Computed values

DFT-LDA predicts that NiGe2 [No. 225] has a mean atomic volume of 14.8 Å³/atom.

rev-vdW-DF2 gives ZrTiS4 [P2/m] (+3% biaxial strain in the (100) plane) a mean atomic volume of 21.7 Å³/atom.

WC gives SnMgBr6 [No. 149] a mean atomic volume of 27.6 Å³/atom.

DFT (PBEsol) gives Ge6SnSSe6 [R3m] (remark: doubtful: it relaxed to a cell whose proportions differ from the given one's by over 8%) a mean atomic volume of 22.1 Å³/atom.

r2SCAN meta-GGA predicts that B11 AuTi [No. 129] has a mean atomic volume of 16.9 Å³/atom. In the lab, AuTi (Pm-3m) shows a volume of 17.23 Å³/atom (diffraction).

DFT (PBEsol) gives InTa2Se2S2 [No. 9] (Cc configuration, 57% heteroatomic pairs) a mean atomic volume of 22.6 Å³/atom.

MACE-MPA-0 (machine-learned potential) gives Ga2CoGd [No. 65] a mean atomic volume of 18.4 Å³/atom.

HSE06 hybrid DFT predicts that Co2BO3F [No. 167] (remark: not the ground state) has a mean atomic volume of 16.3 Å³/atom.